Computed values

formula & symmetry & case & lab value & method & remark & cell volume per atom [Å^3/atom] \\
\hline
nevskite (bismuth monoselenide) & P-3m1 & -1.5% uniaxial strain along [1-100] & unstrained BiSe (Fm-3m): volume 26.87 Å³/atom (diffraction) & SevenNet-l3i5+D3(BJ) (machine-learned potential) & - & 29.1 \\
triclinic AlPS2Se2 & P1 & - & - & r2SCAN & - & 24.9 \\
tetragonal KLaSn2O6 & P4/mmm & - & - & vdW-DF-cx & - & 13.8 \\
monoclinic Ca8Ni3Pt & Pm & -2.4% uniaxial strain along [001] & - & PET-MAD-S 1.6 (machine-learned potential) & - & 29.1 \\
triclinic Co2PdPtNi5 & P1 & - & - & PBEsol & doubtful: it relaxed to a cell whose proportions differ from the given one's by over 8% & 11.5 \\
orthorhombic V3GeN & Cmcm & +1.2% biaxial strain in the (001) plane & - & r2SCAN & - & 11.9 \\
monoclinic Cd4HfGeO8 & C2/m & - & - & SevenNet-l3i5 (machine-learned potential) & - & 14.0 \\
tetragonal SbAlPAs & I4_1md & - & - & r2SCAN & - & 20.3 \\